First-principles data

r2SCAN+rVV10 run on PoTe5Y4 (Cm, no. 8) finished: theoretical energy band gap = 0.7 eV
r2SCAN+rVV10 run on CsNb2Sb2 (P-3m1, no. 164) finished: bulk modulus B = 31 GPa
a hybrid's calculation of manganese's light (HSE06 ΔSCF on r2SCAN+U's structure, scaled to measurement) run on B2CaF8 (I-4m2, no. 119), ion: Mn2+ finished: luminescence energy of divalent manganese = 2.74 eV
r2SCAN+rVV10 run on ordered MgIn2Se0.5S3.5 (Cm, no. 8) finished: shear modulus μ = 28 GPa, Young's modulus E = 74 GPa
r²SCAN run on HfN2Sn (R3m, no. 160) finished: magnetic moment per atom = 0.0 μB/atom
r²SCAN run on Au2I4Mg (P2/m, no. 10) finished: shear modulus μ = 4 GPa, Young's modulus E = 11 GPa
r²SCAN run on BaCuFSe (P4/nmm, no. 129) finished: enthalpy of formation = -2.3 eV atom⁻¹
r²SCAN run on Ni3Pd2Si5 (P21/c) finished: shear modulus μ = 59 GPa, Young's modulus E = 158 GPa
r2SCAN+U run on Ca4Fe14O25(11-20) surface (R32, no. 155) (remark: may be polar) finished: surface energy σ = 1.2 J/m²
r²SCAN run on Ru3Y5 (P4/ncc, no. 130) finished: bulk modulus B = 82 GPa
HSE06 run on GaO3Ta (Pm-3m, no. 221) finished: V/N = 13 Å³ per atom
HSE06 run on Ca3O4Zn (P3121, no. 152) finished: theoretical minimum vertical gap between the valence and conduction bands = 4.42 eV